Simulation summary

Ni4Cu5 (I4/mmm, tetragonal) was studied in r2SCAN meta-GGA, where its volume equals 11 Å³ per atom.
SbAsTe3 (Cmc21, orthorhombic) was studied in rev-vdW-DF2, where its volume equals 31 Å³ per atom.
Within r2SCAN meta-GGA, PdBi3 (Im-3) is found to have a volume of 30 Å³ per atom.
ZnMn3Te4 (P-43m, cubic) was studied in r²SCAN+rVV10, where its volume equals 30 Å³ per atom.
Within r²SCAN+rVV10, lanthanum zirconate (La2Zr2O7) (Fd-3m, cubic) is found to have a volume of 14 Å³ per atom. Measurements on it find a volume of 14.35 Å³/atom (diffraction).
Within r2SCAN meta-GGA, CuRu2O6 (P321, trigonal) is found to have a volume of 10 Å³ per atom.
Within r²SCAN+rVV10, Cu2ZnGeTe2S2 (C2, monoclinic) is found to have a volume of 22 Å³ per atom.
Within r2SCAN meta-GGA, B2 rhodium aluminide is found to have a volume of 13 Å³ per atom.
Cs3RbEu4Mo8O32 (C2, monoclinic) was studied in r2SCAN meta-GGA, where its volume equals 16 Å³ per atom.
RbVN2 (I-42d) was studied in r2SCAN meta-GGA, where its volume equals 17 Å³ per atom.
NaScS2 (P63/mmc) (no spin) was studied in r2SCAN meta-GGA, where its volume equals 20 Å³ per atom.
CaRu2B2 (I4/mmm, tetragonal) was studied in DFT (PBEsol), where its volume equals 15 Å³ per atom.
Ge4Se3S (Pmn21) was studied in HSE06 hybrid DFT, where its volume equals 23 Å³ per atom.
FeB2 (Pnma) was studied in DFT (PBEsol), where its volume equals 7 Å³ per atom. Experimentally, FeB2 (P6/mmm) has a volume of 8.12 Å³/atom (diffraction).
Within DFT-LDA, TaNb4Se2S2 (C2/m, monoclinic) is found to have a volume of 17 Å³ per atom.
Rb2V3O8 (P4bm) was studied in r²SCAN+U, where its volume equals 17 Å³ per atom.
LiSc4O5 (I4/m, tetragonal) was studied in r2SCAN meta-GGA, where its volume equals 10 Å³ per atom.
Within r2SCAN meta-GGA, Ba2LaNbO6 (C2/m, monoclinic) is found to have a volume of 16 Å³ per atom. In the lab, it shows a volume of 15.61 Å³/atom (300 K, diffraction).
Within HSE06+D3, AgCuInGaTe4 (I-4, tetragonal) is found to have a volume of 29 Å³ per atom.
Within r2SCAN meta-GGA, Ba2SrV2O8 (R3m, rhombohedral) is found to have a volume of 15 Å³ per atom.
Within r2SCAN meta-GGA, TbCu16Au4In3 (P-43m) is found to have a volume of 14 Å³ per atom.
Within r2SCAN meta-GGA, CdGa2SnAs4 (I-4, tetragonal) is found to have a volume of 25 Å³ per atom.
Within r2SCAN meta-GGA, Y11NbF36 (P1, triclinic) is found to have a volume of 11 Å³ per atom.
ErCd3 (Cmcm, orthorhombic) was studied in r2SCAN meta-GGA, where its volume equals 23 Å³ per atom.
Zr2CuAl (Fm-3m, cubic) was studied in r2SCAN meta-GGA, where its volume equals 18 Å³ per atom.
Within r2SCAN meta-GGA, A15 V3Sn (Pm-3n) (no spin) is found to have a volume of 15 Å³ per atom. When V3Sn (Pm-3n) is measured, the volume is 15.35 Å³/atom (diffraction).
Within r2SCAN meta-GGA, ErCoSi (Pnma, orthorhombic) is found to have a volume of 16 Å³ per atom.
Within r2SCAN meta-GGA, La2SbO2 (I4/mmm) is found to have a volume of 23 Å³ per atom.
Within r2SCAN meta-GGA, AcBi3S6 (P21/m, monoclinic) is found to have a volume of 27 Å³ per atom.
Mn2NbS6 (C2/m, monoclinic) was studied in r2SCAN meta-GGA, where its volume equals 20 Å³ per atom.
TiNb5C6 (C2/m, monoclinic) was studied in DFT (PBEsol), where its volume equals 11 Å³ per atom.
Within r²SCAN+rVV10, Bi10Te3 (R-3m, rhombohedral) is found to have a volume of 35 Å³ per atom.